Simulation summary

crystal  symmetry  observed  theory  remark  result
HgP2  P4_32_12, No. 96  -  HSE06 hybrid DFT  -  calculated direct band gap 1.91 eV; calculated electronic band gap E_g with SOC included 1.80 eV
MgFeGaO4  Imma, No. 74  -  HSE06 hybrid DFT  -  calculated direct band gap 4.05 eV; ρ_calc 4.80 g/cc; decomposition energy ΔE_d (compound minus competing phases) 38 meV per atom
TlInSe2  I4/mcm, No. 140  smallest direct gap = 1.36 eV (TlSe type, single crystal, forbidden direct transition fit, optical absorption), band gap = 1.2 eV (indirect), density = 7.18 g/cm³ (tetragonal, single crystal, 293 K)  HSE06+D3  -  calculated direct band gap 0.93 eV; calculated electronic band gap E_g with SOC included 0.72 eV; ρ_calc 7.46 g/cc; decomposition energy ΔE_d (compound minus competing phases) -48 meV per atom
CuCdVO4  Cmcm, No. 63  -  r²SCAN+U+rVV10  -  calculated direct band gap 1.84 eV
Ag2HgSiSeS3  Cm, No. 8  -  HSE06 hybrid DFT  -  calculated direct band gap 1.58 eV; calculated electronic band gap E_g with SOC included 1.40 eV
Mg2GaPN4  I-4  -  HSE06 hybrid DFT  -  calculated direct band gap 5.32 eV; ρ_calc 3.90 g/cc; decomposition energy ΔE_d (compound minus competing phases) 27 meV per atom
KPaO3  Pm-3m  -  HSE06 hybrid DFT  -  calculated direct band gap 5.36 eV; calculated electronic band gap E_g with SOC included 4.29 eV
β-Ga2O3  -  smallest direct gap = 4.9 eV (β, ARPES), density = 5.95 g/cm³ (β)  HSE06 hybrid DFT  -  calculated direct band gap 4.17 eV; ρ_calc 5.91 g/cc
Ba4LaO4N  I4, No. 79  -  r2SCAN meta-GGA  -  calculated direct band gap 1.16 eV
orthorhombic CaHfO3  Pnma, No. 62  -  r2SCAN meta-GGA  -  calculated direct band gap 5.05 eV
KCu11(PO4)4  Cm, No. 8  -  r²SCANh  -  calculated direct band gap 1.92 eV; ρ_calc 4.46 g/cc; decomposition energy ΔE_d (compound minus competing phases) 110 meV per atom
BaAu2O4  I4_1/a, No. 88  -  HSE06 hybrid DFT  -  calculated direct band gap 3.12 eV; calculated electronic band gap E_g with SOC included 3.02 eV
K2ZrO3  Pnma, No. 62  -  HSE06 hybrid DFT  -  calculated direct band gap 5.29 eV; calculated electronic band gap E_g with SOC included 5.29 eV
NaGaTe2  I4/mcm, No. 140  -  HSE06 hybrid DFT  -  calculated direct band gap 1.04 eV; calculated electronic band gap E_g with SOC included 0.76 eV
distorted infinite-layer CaFeO2  -  -  HSE06 hybrid DFT  -  calculated direct band gap 2.48 eV
Gd2Te3  P-4m2, No. 115  -  HSE06 hybrid DFT  -  calculated direct band gap 0.68 eV
Al2WO6  Pbcn, No. 60  -  HSE06 hybrid DFT  -  calculated direct band gap 4.07 eV; calculated electronic band gap E_g with SOC included 3.97 eV
CsSrP  P4/nmm, No. 129  -  HSE06 hybrid DFT  -  calculated direct band gap 2.04 eV; calculated electronic band gap E_g with SOC included 1.87 eV
Ba2HfO4  I4/mmm  -  PBE0  -  calculated direct band gap 5.80 eV; ρ_calc 7.36 g/cc; decomposition energy ΔE_d (compound minus competing phases) -10 meV per atom
Ga4O2(BO4)(BO3)  Pmn2_1, No. 31  Ga4O2(BO4)(BO3) (C2/m): band gap = 4.46 eV (powder, hydrothermal synthesis)  HSE06 hybrid DFT  -  calculated direct band gap 4.95 eV
HgCd2O3  C2/m  -  HSE06 hybrid DFT  -  calculated direct band gap 1.56 eV
Pr3SbO7  Cmcm  -  HSE06 hybrid DFT  4f levels left out  calculated direct band gap 4.82 eV; calculated electronic band gap E_g with SOC included 4.54 eV
ZnBe2S3  Fdd2  -  HSE06 hybrid DFT  -  calculated direct band gap 4.08 eV
Lu3Sb5O12  I-43m, No. 217  -  HSE06 hybrid DFT  -  calculated direct band gap 4.24 eV; calculated electronic band gap E_g with SOC included 4.20 eV
delafossite CuScO2  R-3m, No. 166  optical gap = 3.88 eV (3-layer polytype, powder, UV-vis absorption spectra)  HSE06 hybrid DFT  -  calculated direct band gap 3.64 eV
Tl2CdSnTe4  I-42m, No. 121  -  HSE06 hybrid DFT  -  calculated direct band gap 0.91 eV
CaB2C6  Fmm2, No. 42  -  HSEsol  -  calculated direct band gap 1.01 eV; ρ_calc 2.20 g/cc; decomposition energy ΔE_d (compound minus competing phases) 44 meV per atom
SrAlSiN3  P2_1, No. 4  SrAlSiN3 (orthorhombic, Cmc21): density = 4.145 g/cm³ (calculated from X-ray cell)  HSE06+D3  -  calculated direct band gap 4.79 eV; calculated electronic band gap E_g with SOC included 4.63 eV; ρ_calc 4.31 g/cc; decomposition energy ΔE_d (compound minus competing phases) -5 meV per atom
Sc2Si2O7  P21/c  -  HSE06 hybrid DFT  -  calculated direct band gap 6.72 eV
CuHg2GaTe4  I-42m, No. 121  -  HSE06 hybrid DFT  -  calculated direct band gap 0.53 eV; calculated electronic band gap E_g with SOC included 0.25 eV
ScB3O6  C2, No. 5  -  HSE06 hybrid DFT  -  calculated direct band gap 6.51 eV
Ag2BeSnS4  I-4  -  HSE06 hybrid DFT  -  calculated direct band gap 2.09 eV